Calculated properties

Cd2 Sc1 (P6/mmm, No. 191) (at the lattice parameters of ScZn$_{2}$) was studied in HSE12s, where its theoretical band gap E$_{g}$ equals 0.00 eV.
Al3 Cu1 Ni1 Pt1 (P4mm, No. 99) was studied in LDA, where its theoretical band gap E$_{g}$ equals 0.00 eV.
AlBAs2 (R3m) (at 15 GPa) was studied in HSE06, where its theoretical band gap E$_{g}$ equals 0.68 eV.
Within HSE06, Al2 Ba1 O4 (Ama2, No. 40) is found to have a theoretical band gap E$_{g}$ of 5.59 eV. Measurements on Al2 Ba1 O4 (P63) find a band gap of 5.8 eV (approximate).
ZrPtS3Te (P3m1) (-0.5% biaxial strain in the (0001) plane) was studied in HSE06+D3(BJ), where its theoretical band gap E$_{g}$ equals 0.28 eV.
pyrochlore Sc$_{2}$Si$_{2}$O$_{7}$ (Fd-3m, No. 227) (-1% equibiaxial strain in (111)) was studied in HSE06, where its theoretical band gap E$_{g}$ equals 5.68 eV.
Within PBE0, O8 Pb1 Zr3 (P-43m, No. 215) is found to have a theoretical band gap E$_{g}$ of 4.65 eV.
Ge1 Mg1 N2 (P3m1, No. 156) (-1% [0001] uniaxial strain) was studied in LDA, where its theoretical band gap E$_{g}$ equals 0.26 eV. Measurements on Ge1 Mg1 N2 (Pna21) find a band gap of 4.28 eV (film, optical transmittance).